Calculated properties

CsCl-type ruthenium monosilicide
functional: GGA-PBEsol
remark: without LO-TO splitting
top optical phonon: 242 cm⁻¹

B1 calcium sulphide, -0.8% equibiaxial strain in (111)
functional: GGA-PBEsol
remark: without LO-TO splitting
top optical phonon: 238 cm⁻¹
measured: unstrained CaS (Fm-3m): highest zone-centre phonon 232 cm⁻¹ (infrared spectroscopy)